First-principles data

Formula, Space group, Case, Theory, Remark, Result, experiment
LaLuO₆Sc₂, Pm, -, mBJ, doubtful, average electron effective mass 3.01 m0, -
AlNO₄, P3₁21, -, DFT-r2SCAN, -, lattice parameter along the a axis 4.421 Å; c-axis length 10.46 Å; density ρ 2.953 g cm⁻³; mean nearest-neighbour (NN) spacing 1.437 Å; shortest O–X distance (X in the first shell) 1.367 Å; longest O–neighbour distance in the first coordination sphere 1.374 Å, -
Mo₃S₃Se₅W, P3m1, "under biaxial strain of +2.4% in the (0001) plane, other dimensions fixed", rev-vdW-DF2, -, calculated band gap 0.3 eV, -
GaInS₃, C2/m, -, DFT-r2SCAN, -, average electron effective mass 0.12 m0, -
antimony tritelluride, -, "ultrathin sheet, uniaxial Δa/a0 = -0.8%, with a the shortest lattice vector", PET-OMat-S (machine-learned potential), without LO-TO splitting, top zone-centre optical mode 171 cm-1, -
KMoAl2F6, Fm-3m, on the lattice of KMoTl2F6, HSE06@PBE, -, net spin moment 0.3 μB per atom, -
Si₅Sn, P3m1, +2.4% (0001) biaxial strain, PET-OMAD-S (machine-learned potential), -, E_strain 12.13 meV per atom; average in-plane stress (tensile positive) 3.504 GPa, -
GaInO₆Sc₂, R3, -1.5% (0001) biaxial strain, DFT-PBEsol, -, calculated smallest direct gap 3.950 eV, -
rhombohedral Al4C3, R-3m, +1.2% biaxial strain in the (11-20) plane, DFT-PBE, without LO-TO splitting, top zone-centre optical mode 815 cm-1, "unstrained Al4C3 (R-3m): highest zone-centre phonon 864.4 cm⁻¹ (powder, Raman)"
AsBaFZn, P4/nmm, -, PBE+D3, doubtful: the gap is so narrow that the bands may be inverted, directional harmonic mean hole mass ⟨1/mh*⟩⁻¹ 0.388 m0, -
SSe₆TeTi₄, P3m1, -, DFT-r2SCAN, -, calculated band gap 0.0 eV, -
AlAsGaSb, I2₁2₁2₁, -, DFT-PBEsol, -, bulk modulus B0 61 GPa, -